First-principles data

Compound  Symmetry  System  Method  Remark  Result  measured
GaAl₃P₄  P4̄3m, #215  uniaxial strain ε = -0.75% along [001]  PBE+D4  -  computed lowest direct band-gap energy E_dir 1.554 eV  -
elpasolite cesium sodium yttrium fluoride  Fm3̄m, #225  -  DFT (PBEsol)  -  cell parameter a 8.996 angstrom; theoretical density 4.486 g/cm3; average distance from each atom to its closest neighbor 2.385 angstrom  a = 9.075 Å (powder, diffraction)
Mn2As  P4/nmm  -1.2% uniaxial strain along [110]  MACE-MPA-0 (machine-learned potential)  -  atomic volume 13.8 Å³/atom  unstrained Mn2As (P4/nmm): volume 14.86 Å³/atom (diffraction)
Ni3Al5  P4/mmm  -1% biaxial strain in the (001) plane  DFT (PBEsol)  doubtful: the k-mesh, or the interpolation on it, may be too coarse  DOS near EF (about ±0.2 eV) 0.281 states/eV per atom  -
ZnMnOS  P3m1, #156  uniaxial strain ε = -2.25% along [0001]  LDA+U  -  maximum local spin moment 4.523 Bohr magnetons  -
Ga₂SeS  -  two-dimensional structure  HSE06@PBE  -  computed lowest direct band-gap energy E_dir 2.937 eV  -
Sc₃Y₂N₅  C2/m, #12  biaxially strained by +2% in the (100) plane  r2SCAN meta-GGA  -  atomic volume 13.2 Å³/atom  -
TaWO₄  P6̄m2, #187  -  r2SCAN meta-GGA  -  computed bandgap energy 0.00 eV  -
Zr3TiO8  C222  -  DFT (PBEsol)  -  E_form -3.46 eV per atom  -
ZnCd₃S₃Se  Pm, #6  -  r2SCAN meta-GGA  -  E_form -0.82 eV per atom  -
CuAu-ordered GaInP₂  -  uniaxial strain ε = -0.75% along [110]  DFT (PBEsol)  -  E(ε) − E(0) 0.305 meV atom⁻¹; longitudinal stress in uniaxial tension (+) or compression (−) -0.534 GPa  -
Pb₂K  Fd3̄m, #227  -  DFT (PBEsol)  doubtful  DOS near EF (about ±0.2 eV) 0.825 states/eV per atom  -
magnesite (MgCO3)  R-3c  +2% biaxial strain in the (0001) plane  PET-MAD-S 1.6 (machine-learned potential)  -  frequency of the lowest Γ-point optical mode (negative values denote imaginary frequencies) 206.4 cm⁻¹  -
BeLa3PS4  P-43m  -1% biaxial strain in the (001) plane  PET-OMAD-S (machine-learned potential)  -  atomic volume 24.6 Å³/atom  -
hexagonal cesium magnesium chloride  -  uniaxial strain ε = +0.75% along [0001]  DFT (PBE)  -  atomic volume 30.2 Å³/atom  -
CoAl  P-6m2  -  revPBE  -  total magnetic moment per atom 0.35 μB per atom  -
ScInN₂  P4/mmm, #123  -  DFT (PBEsol)  doubtful  ε(0) 62.6  -
sphalerite (zinc sulfide)  -  biaxially strained by +1.5% in the (001) plane  GW (G0W0@PBE)  -  computed lowest direct band-gap energy E_dir 3.018 eV  unstrained ZnS (β, F-43m): band gap 3.66 eV
Al₃PdNiCe  P6₃/mmc, #194  -  DFT (PBEsol)  -  atomic volume 16.7 Å³/atom  -
GeSb₂Se₄  -  two-dimensional structure  r2SCAN+rVV10  doubtful: it includes the strain energy of another functional's geometry  E_form -0.19 eV per atom  -
Co₁₁Dy₃C₄  P6/mmm, #191  -  DFT (PBE)  -  E_form -0.15 eV per atom  -
Cd₄SSe₃  R3m, #160  -  HSEsol  -  computed lowest direct band-gap energy E_dir 1.439 eV  -
LuTaO₄ (lutetium tantalate)  P2/c, #13  -  HSE06@PBE  -  computed lowest direct band-gap energy E_dir 6.365 eV  -
Sn  Fm-3m  +1.2% uniaxial strain along [111]  DFT (PBEsol)  doubtful: the k-mesh, or the interpolation on it, may be too coarse  atomic volume 26.5 Å³/atom  unstrained Sn (I41/amd): volume 27.05 Å³/atom (diffraction)